CuNb (Pm-3m) by r²SCAN -> bulk modulus K 179 GPa
Pd8TeS (P-4) by TM -> electronic density of states near the Fermi level (within about 0.2 eV) 0.490 states/eV per atom
tetragonal Zr4PtIn2Ga (P4/mmm, no. 123) by r²SCAN -> electronic density of states near the Fermi level (within about 0.4 eV) 0.675 states/eV per atom, relative energy vs. I4/mmm ordering -22.52 meV per atom
LaNiO2 (P4/mmm) by GGA-PBEsol -> shear sound speed (polycrystalline) 3.180 km/s, Debye temperature derived from elastic moduli 454.2 K
tetragonal VMnAl2 (P4/mmm, no. 123), +1.5% isotropic strain within the (001) plane by PBEsol+SOC -> electronic density of states near the Fermi level (within about 0.2 eV) 0.680 states/eV per atom, highest spin moment of any atom 2.168 μ_B, largest orbital moment magnitude on any atom 0.027 μ_B
BaSrZr2O6 (Imm2), +1% uniaxial strain along [100] by rSCAN -> E(ε) − E(0) 0.947 meV per atom, σ (uniaxial, tension positive) 2.316 GPa
tetragonal CaTiO3 perovskite, uniaxial strain ∥ [110]: +0.75% by HSE -> mean atomic volume 11.2 Å3/atom [experimental value: unstrained CaTiO3 (I4/mcm): volume = 11.76 Å³/atom (298 K, diffraction)]
rhombohedral Mg4Zn3O7 (R-3m, no. 166), ε_biax = -3% in the (0001) plane, all other strains zero by LDA -> computed Eg^dir 2.573 eV
HfTiIr2Co2Ga2 (P-4m2) by GGA-PBEsol -> formation energy -0.66 eV atom⁻¹
tetragonal Pt2Ag3 (I4/mmm, no. 139) by r²SCAN -> stiffness matrix element C33 184.8 GPa, stiffness matrix element C44 53.48 GPa, ν_VRH 0.379, polycrystalline longitudinal elastic wave velocity vl 3.811 km/s, shear sound speed (polycrystalline) 1.685 km/s, Debye temperature derived from elastic moduli 223.2 K
hexagonal SrCd3Al2 (P6/mmm, no. 191), lattice parameters set to SrAg3Al2 values by r2SCAN+SOC -> electronic density of states near the Fermi level (within about 0.2 eV) 0.280 states/eV per atom
triclinic MnPd4 (P-1, no. 2) by GGA-PBEsol -> formation energy -0.15 eV atom⁻¹